First-principles data

crystal, symmetry, system, theory, remark, result, experimental value
B₇P₂Bi₃Sb₂, "R3m, no. 160", 7.5 GPa, r²SCAN, -, cell parameter a 3.572 Å; c 61.53 Å; ρ_calc 7.384 g/cm^3; avg. NN distance rNN 2.117 Å; shortest Bi nearest-neighbour distance 2.237 Å; longest Bi–neighbour distance in the first coordination sphere 2.341 Å, -
MgGeN2, R3m, +2% biaxial strain in the (10-10) plane, optB88-vdW, doubtful: the gap is so narrow that the bands may be crossed or inverted, calculated minimum direct energy gap 0.119 eV, "MgGeN2 (Pna21): band gap 4.28 eV (film, optical transmittance)"
tin silicide (SnSi₅), "Imm2, no. 44", uniaxial strain ∥ [001]: -1.5%, PBEsol, -, strain energy Es 1.604 meV atom⁻¹; tension-positive uniaxial stress -1.500 GPa, -
ordered Cs₀.₅K₀.₂₅Rb₀.₂₅AuSe, "Imm2, no. 44", -, optB88-vdW, -, "direction-averaged hole mass mh (harmonic mean) 0.921 m₀; energy of mixing ΔE_mix (reference states: CsRbAu₂Se₂ and CsKAu₂Se₂, both in space group Amm2) 0.149 meV atom⁻¹", -